Computed values

With HSE06, we obtain for rhombohedral ordered Al0.8Ga0.2N [R-3m] an electron effective mass of 0.41 m_0.

Calculations on tetragonal IrPd [P4/mmm] with optB86b-vdW yield a near-Fermi-level density of states (DOS, window half-width ≈ 0.2 eV) of 1.256 states/eV per atom, a ⟨v_F⟩ of 4.001 10⁵ m/s, a direction-averaged ω_p of 7.602 eV, an ω_p (basal plane) of 7.686 eV, a c-axis unscreened plasma energy of 7.432 eV and a directionally averaged resistivity–mean free path product of 4.902 10⁻¹⁶ Ω m².

Calculations on SrCaBi4O8 [Cm] (+2.4% biaxial strain in the (100) plane, other dimensions held) with HISS yield a computed lowest direct band-gap energy E_dir of 4.368 eV.

With PET-OMat-S (machine-learned potential), we obtain for tetragonal tungsten(IV) selenide [P42/mnm] a V/N of 22 Å³ per atom. Experimentally, WSe2 (P63/mmc) has a volume of 20.26 Å³/atom (diffraction).

With HSE06, we obtain for tetragonal W3ZrTi2N6 [P4/mmm] (constrained to the Hf3ZrTi2N6 lattice) a near-Fermi-level density of states (DOS, window half-width ≈ 0.4 eV) of 0.449 states/eV per atom.

With r²SCAN+D3(BJ)-ATM, we obtain for triclinic TaNbAgCl12 [P1] (remark: doubtful: the average over energy may be far from the value at the Fermi level itself, and can even change the other way) a near-Fermi-level density of states (DOS, window half-width ≈ 0.4 eV) of 0.198 states/eV per atom.

Calculations on beta-hafnium molybdate [C2/c] (-1% equibiaxial strain in (001)) with r²SCAN+rVV10 yield a V/N of 13 Å³ per atom.

Calculations on monoclinic Y2AlInO6 [Cm] (-3% equibiaxial strain in (100)) with PBEsol yield a strain energy per atom of 20.33 meV per atom and an average of the two in-plane principal stresses (tension taken as positive) of -8.780 GPa.

Calculations on In4PAsSb2 [R3m] with AK13 yield a computed electronic band gap of 0.0 eV.

With r²SCAN, we obtain for monoclinic CsNaIn2Br4 [P2/m] a formation energy per atom of -1.3 eV atom⁻¹.

With GFN1-xTB (tight binding), we obtain for rhombohedral ordered Ge0.7Si0.3 [R3m] (+0.8% equibiaxial strain in (11-20)) a V/N of 24 Å³ per atom.

Calculations on rhombohedral BaZnNiGa [R3m] with HSE06 yield a V/N of 23 Å³ per atom.

Calculations on HfSnO4 [Cmmm] (at 9 GPa) with r²SCAN yield a V/N of 12 Å³ per atom.

With HSE06, we obtain for trigonal Ga4Al2P5Sb [P3m1] a computed lowest direct band-gap energy E_dir of 0.421 eV, a directional harmonic mean hole mass ⟨1/m_h*⟩⁻¹ of 0.272 m_0, a Hill-averaged shear modulus G_H of 48.81 GPa, a Young's modulus (Voigt–Reuss–Hill average) of 121.7 GPa, a C11 of 150.1 GPa and a C12 of 48.71 GPa.

Calculations on monoclinic Pb3ZnSeTe3 [Pm] with r²SCAN yield an electron effective mass of 0.29 m_0.

Calculations on cubic Y3ScO [Pm-3m] with PBEsol yield a bulk modulus B of 72 GPa.

With HSE06, we obtain for tetragonal HfTiHg [P4/nmm] a bulk modulus B of 106 GPa.

With r²SCAN+D3(BJ)-ATM, we obtain for rhombohedral Sr3VAsO8 [R3m] (remark: doubtful: the cell and its end members may not have kept one structure) a mixing enthalpy with respect to R-3m Sr3V2O8 and R-3m Sr3As2O8 of -0.057 meV per atom.

Calculations on Fr2NaGaF6 [Fm-3m] (on the lattice of Fr2NaInF6) with PET-MAD-S 1.6 (machine-learned potential) yield a lowest optical phonon frequency at Γ (imaginary shown as negative) of -46.59 cm^-1.

With HSE06, we obtain for cubic MnNi7 [Fm-3m] (-0.75% equibiaxial strain in (001)) (remark: doubtful: the cells may be in different spin or electronic states, so their differences needn't come from the stated change) a magnetization M of 1.2 μB per atom.

With LDA+SOC, we obtain for cubic AuAgIn [F-43m] a near-Fermi-level density of states (DOS, window half-width ≈ 0.2 eV) of 0.405 states/eV per atom.

Calculations on Cd5ZnS5Se [P3m1] with PBEsol yield a formation energy per atom of -0.6 eV atom⁻¹.

With HSE06+D3(BJ), we obtain for monoclinic VF2Cl2 [P2/c] a largest on-site spin moment of 0.987 μ_B.

With PET-OMat-S+D3(BJ) (machine-learned potential), we obtain for Nb2AsP [Pc] a formation energy per atom of -0.9 eV atom⁻¹.